DFT results

Compound & Space group & System & measured & Method & Remark & Result \\
\hline
monoclinic ScAl₇N₈ & #8 & - & - & PET-OMAD-S (machine-learned potential) & - & mean atomic volume 10.9 Å³ per atom \\
ZnCdPbO3 & P4mm & - & - & rev-vdW-DF2 & - & mean atomic volume 16.4 Å³ per atom \\
Hf2ZrTiO8 & P-42m & -1.5% biaxial strain in the (001) plane & - & GGA-PBEsol & - & energy relative to the unstrained structure 6.926 meV atom⁻¹; ⟨σ∥⟩ (tension positive) -7.098 GPa \\
SrAl2Si2 & P-3m1 & at 2 GPa & - & AM05 & - & electronic density of states near the Fermi level (within about 0.2 eV) 0.150 states/eV per atom \\
beta-BiI & - & - & band gap 0.09 eV (ARPES) & rev-vdW-DF2 & - & computed band gap Eg 0.66 eV \\
tetragonal Ca₂ZnMoO₆ & #87 & at the lattice parameters of Sr₂ZnMoO₆ & - & HSE06@PBE & - & computed smallest valence-to-conduction band gap at the same k-point 4.161 eV \\
tetragonal KInSn₂O₆ & #123 & P = 5 GPa & - & rSCAN & - & computed band gap Eg 0.46 eV \\
monoclinic Ni₄Hg₃Si₃ & #6 & - & - & SevenNet-0 (machine-learned potential) & doubtful: it relaxed to a cell whose proportions differ from the given one's by over 8%; without LO-TO splitting & highest-frequency Γ mode without LO–TO splitting 407 cm^-1 \\
orthorhombic InAl₂PAs₂ & #44 & +2.4% (010) biaxial strain, out-of-plane dimension fixed & - & PET-MAD-S 1.6 (machine-learned potential) & - & energy relative to the unstrained structure 13.32 meV atom⁻¹; ⟨σ∥⟩ (tension positive) 3.591 GPa \\
rhombohedral Sc₂GaAlN₄ & #160 & - & - & LDA & - & CBM effective mass 0.35 mₑ \\
GdCo9In4 & I4/mcm & - & - & PBE+U & - & mean atomic volume 15.4 Å³ per atom \\
trigonal In₂NP & #156 & (101̄0)-plane biaxial strain: -0.8% & - & PET-OMat-S (machine-learned potential) & - & mean atomic volume 20.8 Å³ per atom \\